HSE03+SOC predicts that tetragonal Au5Zn3 (space group P4/mmm) (+1.5% biaxial strain parallel to (001)) has a density of states within about 0.2 eV of the Fermi level of 0.202 states/eV per atom.
MACE-MPA-0 (machine-learned potential) predicts that Mn3FeZn12 (space group Im-3m) has a longitudinal speed of sound in a polycrystal of 4.559 km/s, a transverse speed of sound in a polycrystal of 2.471 km/s and an elastic Debye temperature of 341.0 K.
GGA-PBEsol predicts that trigonal BaMoBiO6 (space group P312) (same cell size and shape as BaMoSbO6) has a calculated band gap of 0.00 eV.
PET-OMat-S (machine-learned potential) predicts that orthorhombic Au7AgCuSn3 (space group Imm2) has a volume of 19.1 Å³ per atom.
MACE-MPA-0 (machine-learned potential) predicts that tetragonal ZnHg4Se2Te3 (space group I-4m2) (+1% biaxial strain parallel to (001)) has a volume of 33.4 Å³ per atom.
DFT-LDA predicts that trigonal SnGe2STe2 (space group P-3m1) (remark: doubtful: it includes the strain energy of another functional's geometry) has a formation energy of -0.18 eV per atom.
PBEsol+SOC predicts that tetragonal Nd2CuO4 (space group I4/mmm) (at 6 GPa) has a net magnetic moment of 0.79 μB per atom.
r2SCAN meta-GGA gives rhombohedral Co3Ni3Pt2 (space group R3m) a density of 12.54 g/cm³, a mean distance to the nearest neighbour of 2.500 Å, a lattice constant a of 4.106 Å, a lattice constant c of 20.22 Å and a mean distance from the Pt site to its 8 nearest neighbours of 2.519 Å.
LDA+SOC predicts that trigonal Fe2Sn (space group P-3m1) has a density of states within about 0.2 eV of the Fermi level of 0.849 states/eV per atom, a largest spin moment on one atom of 2.263 μB and a largest orbital moment on one atom, in size of 0.069 μB.
PET-OMat-S (machine-learned potential) predicts that NiAg2Cu4 (space group R3m) has an elastic constant C44 of 31.68 GPa, a Poisson's ratio (Hill average) of 0.360, a longitudinal speed of sound in a polycrystal of 4.394 km/s, a transverse speed of sound in a polycrystal of 2.055 km/s and an elastic Debye temperature of 289.5 K.
HSE06 hybrid DFT predicts that trigonal Ti6O (space group P-31m) (+2% uniaxial strain parallel to [0001]) has a density of states within about 0.2 eV of the Fermi level of 0.477 states/eV per atom.
r2SCAN meta-GGA gives NbB2 (space group R-3m) (on the lattice of MoB2) a calculated band gap of 0.00 eV. In experiments on unstrained NbB2 (P6/mmm), the band gap is 0 eV (a metal, no gap).
mBEEF gives monoclinic AuAg2Te2 (space group C2/m) (-1.2% biaxial strain parallel to (010)) a reflectance at 589 nm of 56.85 %, a refractive index at 589 nm of 2.840, an extinction coefficient at 589 nm of 3.403, a refractive index at 193 nm of 1.234 and an extinction coefficient at 193 nm of 1.805.
SG4 gives rutile SnO2 a calculated band gap of 0.92 eV. When it is measured, the band gap is 3.6 eV (bulk).
GLLB-SC predicts that rhombohedral PbIn2SnO6 (space group R-3) (at 6 GPa) has a mean electron effective mass of 0.34 electron masses.
MACE-MPA-0 (machine-learned potential) predicts that rock salt CrC (-2% biaxial strain parallel to (001)) has a lowest optical phonon at the zone centre (negative if imaginary) of 45.23 cm⁻¹.
GGA-PBEsol predicts that cubic NbRh2 (space group Fd-3m) has a Poisson's ratio (Hill average) of 0.310, a longitudinal speed of sound in a polycrystal of 6.162 km/s, a transverse speed of sound in a polycrystal of 3.232 km/s and an elastic Debye temperature of 434.6 K.
HSE06 hybrid DFT gives tetragonal RuAl2 (space group I4/mmm) (+0.5% uniaxial strain parallel to [001]) an energy relative to the unstrained cell of 0.219 meV/atom and a uniaxial stress, positive in tension of 1.158 GPa.
r2SCAN meta-GGA gives monoclinic FeO2Cl (space group C2/m) a volume of 12.9 Å³ per atom.
MS-PBEl predicts that orthorhombic CaB2Se4 (space group Cccm) (same cell size and shape as CaB2S4) has a mean electron effective mass of 0.43 electron masses.
r2SCAN meta-GGA predicts that cubic Sr2AlNbO6 (space group Fm-3m) (uniaxial strain ∥ [111]: +3.6%, transverse dimensions constant) has a mean electron effective mass of 0.99 electron masses.
SCAN gives rhombohedral Mg2AgO6Cl (space group R3) a reflectance at 589 nm of 14.39 %, a refractive index at 589 nm of 1.469, an extinction coefficient at 589 nm of 0.876, a refractive index at 193 nm of 1.863 and an extinction coefficient at 193 nm of 0.359.
GGA-PBEsol gives tetragonal Zn3HfSnO7 (space group I4mm) a calculated band gap of 0.00 eV.
PET-OMat-S (machine-learned potential) predicts that TaNbAs2 (space group Imm2) (-1.2% biaxial strain in the (001) plane) has an energy relative to the unstrained cell of 5.020 meV/atom and a mean in-plane stress, positive in tension of -3.808 GPa.